* Cd2AsI in P3m1: B3LYP calculated Eg^dir 0.857 eV
* InGaSe₂, two-dimensional structure, in-plane εxx = εyy = -0.75%: DFT-PBEsol strain energy Es 1.147 meV per atom, average in-plane stress (tensile positive) -0.629 N/m
* Ni in Im-3m, at 5 GPa: DFT (LDA) DOS within ~0.2 eV of EF 1.778 states/eV per atom, average vF 2.988 10⁵ m/s
* CaCoCO4 in Ccc2: PBE+U lattice parameter a 8.664 angstrom, unit cell dimension b 15.43 angstrom, unit cell dimension c 5.975 angstrom
* ReMoO₆, two-dimensional structure: DFT-PBE calculated band-gap energy 0.00 eV
* Sn₂SSe, two-dimensional structure, uniaxial strain of +2.4% parallel to the shortest primitive vector, no Poisson relaxation: SCAN electron affinity (EA) 3.37 eV
* Au₁₀SnBi in C2, -0.8% [100] uniaxial strain: DFT-PBEsol DOS within ~0.4 eV of EF 0.307 states/eV per atom
* RuNbO4 in Cmmm: DFT-PBE frequency of the lowest Γ-point optical mode (negative values denote imaginary frequencies) -155.9 cm-1
* CdHgZn₂S₄ in P3m1: Stillinger-Weber (force field) shear modulus (VRH average) 33.16 GPa, aggregate Young's modulus Y (VRH) 87.77 GPa, elastic stiffness coefficient c11 134.2 GPa, elastic stiffness coefficient c12 59.72 GPa, elastic stiffness coefficient c13 56.53 GPa, elastic stiffness coefficient c33 131.9 GPa
* Ta₃Nb₃CN₂ in P3m1, -1.5% (0001) biaxial strain: DFT-PBEsol lattice parameter a 3.056 angstrom, unit cell dimension c 14.70 angstrom, mass density 12.04 g/cm^3, average nearest-neighbor distance 2.152 angstrom, shortest center-to-vertex distance in the Ta coordination polyhedron 2.142 angstrom, first-shell Ta bond distance (max.) 2.160 angstrom
* SnSeTe in P3m1: LDA (VWN) calculated band-gap energy 0.00 eV
* LaMgBiSb in P4/nmm: DFT-PBE DOS within ~0.2 eV of EF 0.521 states/eV per atom
* HfV3O8 in Immm: DFT-PBE mass density 5.962 g/cm^3, average nearest-neighbor distance 1.945 angstrom, lattice parameter a 5.927 angstrom, unit cell dimension b 6.526 angstrom, unit cell dimension c 6.615 angstrom, average distance from the V site to its 6 nearest neighbors 1.946 angstrom
* CaMg2Bi2 in P-3m1: DFT-r2SCAN harmonic mean of the directional hole effective masses 0.149 m₀, shear modulus (VRH average) 25.57 GPa, aggregate Young's modulus Y (VRH) 62.78 GPa, elastic stiffness coefficient c11 74.93 GPa, elastic stiffness coefficient c12 25.22 GPa; vs experiment: hole mass 0.46 m_e (single crystal, density-of-states mass from room-temperature Seebeck and Hall data)
* SnNBr, two-dimensional structure: HSE06@PBE VBM depth below vacuum 7.05 eV
* Mo₃VSe₄Te₄ in Cm, +0.5% [100] uniaxial strain: r²SCAN+rVV10 first-shell Se bond distance (max.) 2.543 angstrom, strain averaged over the two transverse directions -0.056 %
* InGaAs2 in Cm: DFT (LDA) formation enthalpy -0.24 eV per atom
* Ta₂S₅ in Pmmn: RPBE harmonic mean of the directional hole effective masses 1.114 m₀
* Sn2NS in P4/mmm: PET-MAD-S 1.6 (machine-learned potential) elastic stiffness coefficient c44 27.98 GPa, polycrystalline Poisson's ratio ν (Hill average) 0.279, isotropic aggregate VP 4.487 km s⁻¹, transverse wave speed cT in a polycrystalline solid 2.483 km s⁻¹, Debye temperature from elastic wave velocities 308.1 K
* TiPtS₄ in P2/m: DFT (LDA) volume per atom 17.5 Å³/atom
* InGa₃N₄ in Cm, -3% (100) biaxial strain: DFT-PBEsol first-shell Ga bond distance (max.) 2.003 angstrom, strain perpendicular to the (100) plane 1.723 %
* InAlAsBi in Pm: DFT-PBE volume per atom 31.1 Å³/atom
* HfZrNbSe₆, two-dimensional structure: DFT (LDA) (remark: doubtful: it includes the strain energy of another functional's geometry) formation enthalpy -1.07 eV per atom
* NbSSe in P-3m1: DFT (LDA) (remark: doubtful: it includes the strain energy of another functional's geometry) energy relative to the ordered P3m1 structure 4.222 meV per atom